DFT results

ZrMn2O6 in P-31m, trigonal, on the lattice of TiMn2O6 by PBEsol+U => net spin moment 0.67 μB/atom
Zn3Se2Te in Imm2, orthorhombic by PBEsol => directionally averaged hole effective mass (harmonic mean) 0.204 m0, shear modulus (VRH average) 27.06 GPa, Young's modulus E in the Hill approximation 70.46 GPa, polycrystalline Poisson's ratio ν (Hill average) 0.302, v_L (polycrystal) 4.155 km/s
BaIr2BAs in I4mm by PBEsol => atomic volume 18.8 Å³/atom
HfZr2TiN4 in Cmmm, orthorhombic by r2SCAN (remark: doubtful: the k-mesh, or the interpolation on it, may be too coarse) => unit cell dimension a 6.347 Å, lattice parameter b 8.999 Å, cell length c 3.191 Å
B2 BaTe, at 3 GPa by r2SCAN (remark: without LO-TO splitting) => ω_max(Γ) 86 cm-1
palmierite-type Sr3V2O8, +1.5% biaxial strain in the (10-10) plane by LC-ωPBE => calculated minimum vertical band gap 11.03 eV [lab value: unstrained Sr3V2O8 (rhombohedral, R-3m): optical gap = 3.85 eV (fundamental absorption boundary, optical absorption)]
Sr2Ge4Te5S in C2/m, monoclinic by r2SCAN => calculated minimum vertical band gap 1.027 eV
Ti6Ga2P in P-62m, hexagonal by PET-OMat-S (machine-learned potential) => lowest optical phonon frequency at Γ (imaginary shown as negative) 129.5 cm-1
Sr2AgO4 in I4/mmm, tetragonal by HISS => bulk modulus B_0 124 GPa
In7AlSb8 in R3m, rhombohedral by PBEsol => c44 18.93 GPa, polycrystalline Poisson's ratio ν (Hill average) 0.291, empirically predicted hardness H_V 3.209 GPa, v_L (polycrystal) 3.613 km/s, polycrystalline transverse sound velocity 1.962 km/s, Debye temperature derived from elastic moduli 201.3 K
Pb2Sn2Se2TeS in Cm, monoclinic, +1.6% uniaxial strain along [010] by r2SCAN0 => calculated minimum vertical band gap 1.452 eV, energy relative to the unstrained structure 1.223 meV/atom, uniaxial tensile stress (negative in compression) 0.813 GPa
Ag2CdGeS4 in I-42m, -1% uniaxial strain along [100] by HSE06 => calculated E_gap 1.66 eV [lab value: unstrained Ag2CdGeS4 (Pna21): band gap = 2.32 eV (UV/vis/NIR diffuse reflectance)]